First-principles data

At the PET-OMAD-S (machine-learned potential) level, cubic Au3VTe4 (space group P-43m) shows a compression modulus of 24 GPa.

At the LDA level, monoclinic BiPTe2IBr (space group Pm) (remark: doubtful: it includes the strain energy of another functional's geometry) shows a BiPTe2I2–BiPTe2Br2 mixing energy (Pm endmembers as reference) of 4.314 meV atom⁻¹.

At the PBEsol level, monoclinic SnSi2Ge3 (space group Cm) (+1% (001) biaxial strain) shows a softest optical mode frequency at q = 0 (negative if unstable) of 62.41 cm^-1.

According to r²SCAN, orthorhombic Tl3FBr2 (space group Immm) has an E_f of -1.27 eV/atom.

According to r²SCAN, TaNbWC2 (space group P2/m) has a D(E) averaged from about 0.4 eV below to about 0.4 eV above E_F of 0.443 states/eV per atom, a VRH shear modulus G of 142.4 GPa, a modulus of elasticity (Hill average) of 368.6 GPa, an ω_max(Γ) of the simulation cell of 659.2 cm^-1, a TaNb2C2–TaW2C2 mixing energy (R-3m endmembers as reference) of -8.209 meV atom⁻¹ and an isotropic Poisson ratio (VRH) of 0.294.

At the r²SCAN+D3(BJ) level, orthorhombic B2NP (space group Pmc21) shows an E_f of -0.47 eV/atom.

At the Hartree-Fock level, Zn2STe (space group P3m1) shows a calculated lowest direct band-gap energy E_dir of 7.336 eV.

At the r²SCAN+D3(BJ) level, tetragonal YHfCu (space group P4/nmm) shows a cell volume per atom of 21.8 Å3/atom.

At the LDA level, tetragonal TaTi2Ru3 (space group P4/mmm) shows a D(E) averaged from about 0.2 eV below to about 0.2 eV above E_F of 0.643 states/eV per atom.

At the r²SCAN level, orthorhombic SrCaMgPSb (space group Cmc21) shows a cell volume per atom of 28.7 Å3/atom.

According to PBEsol, monoclinic Sr2Ir2ZnCd3 (space group Pm) has a D(E) averaged from about 0.4 eV below to about 0.4 eV above E_F of 0.498 states/eV per atom, a VRH shear modulus G of 22.16 GPa, a modulus of elasticity (Hill average) of 58.89 GPa, an ω_max(Γ) of the simulation cell of 203.7 cm^-1, a SrIrZn2–SrIrCd2 mixing energy (R3m endmembers as reference) of -0.412 meV atom⁻¹ and an isotropic Poisson ratio (VRH) of 0.329.

According to HSE06, rhombohedral GeSiC2 (space group R3m) (at a pressure of 5 GPa) has a calculated lowest direct band-gap energy E_dir of 2.953 eV.

According to PBEsol, HfZrSi2O8 (space group I-4) has a calculated lowest direct band-gap energy E_dir of 4.518 eV.

At the HSE06 level, tetragonal CaNi4AsP2 (space group P4/mmm) shows a C33 of 247.5 GPa, a C44 of 70.06 GPa, an isotropic Poisson ratio (VRH) of 0.308, a polycrystalline longitudinal sound velocity of 6.054 km/s, a shear sound speed (polycrystalline) of 3.188 km/s and an elastic Debye temperature θ_D of 443.7 K.

At the r²SCAN level, rock-salt indium phosphide (under uniaxial strain of -2.25% in the [111] direction, other dimensions fixed) (remark: without LO-TO splitting) shows a highest phonon wavenumber at q = 0 (without LO–TO splitting) of 173 cm^-1. In experiments on InP (F-43m), the highest zone-centre phonon is 304 cm⁻¹ (at room temperature, by Raman scattering, on a single crystal).

According to PET-OMat-S (machine-learned potential), SiGe13 (space group I-4m2) has a compression modulus of 58 GPa.

According to LDA, trigonal ZrTaSnS6 (space group P3m1) (at a pressure of 3 GPa) has a D(E) averaged from about 0.2 eV below to about 0.2 eV above E_F of 0.269 states/eV per atom.

According to PBEsol, tetragonal WPtAu (space group I4mm) has an ab-plane ρ × λ of 8.496 10⁻¹⁶ Ω m², an out-of-plane (c-axis) ρλ product of 12.31 10⁻¹⁶ Ω m², an isotropic Poisson ratio (VRH) of 0.332, a polycrystalline longitudinal sound velocity of 4.309 km/s, a shear sound speed (polycrystalline) of 2.163 km/s and an elastic Debye temperature θ_D of 288.2 K.

At the LAK level, trigonal Sc3Ag2Al (space group P-3m1) (remark: doubtful: it includes the strain energy of another functional's geometry) shows an E_f of -0.24 eV/atom.

At the r²SCAN level, cubic GaAl6BN8 (space group F-43m) (at a pressure of 1.5 GPa) shows a softest optical mode frequency at q = 0 (negative if unstable) of 203.6 cm^-1, a Tr(κ_L)/3 at 300 K of 32.34 W/(m K) and a κ_l,avg (300 K, no isotope scattering) of 32.99 W/(m K).

At the BLYP+SOC level, orthorhombic MoPt5 (space group Cmmm) (constrained to the FePt5 lattice) shows a calculated band gap of 0.00 eV.

At the PBEsol+D3(BJ) level, BaAl2Te4 (space group I422) shows a cell volume per atom of 32.4 Å3/atom. Experiment gives BaAl2Te4 (P4/nbm) a volume of 34.77 Å³/atom (diffraction).

At the r²SCAN level, monoclinic AlGaTe3 (space group Cc) (under biaxial strain of +2% in the (100) plane, other dimensions fixed) (remark: without LO-TO splitting) shows a highest phonon wavenumber at q = 0 (without LO–TO splitting) of 332 cm^-1.

According to r²SCAN, InGaN2 (space group Cm) has a mass per unit volume of 6.596 g/cc, an average nearest-neighbour interatomic distance of 2.001 Å, a unit-cell parameter a of 12.34 Å, a lattice parameter b of 3.352 Å, a lattice parameter c of 5.851 Å and a β angle of the conventional unit cell of 117.8 °.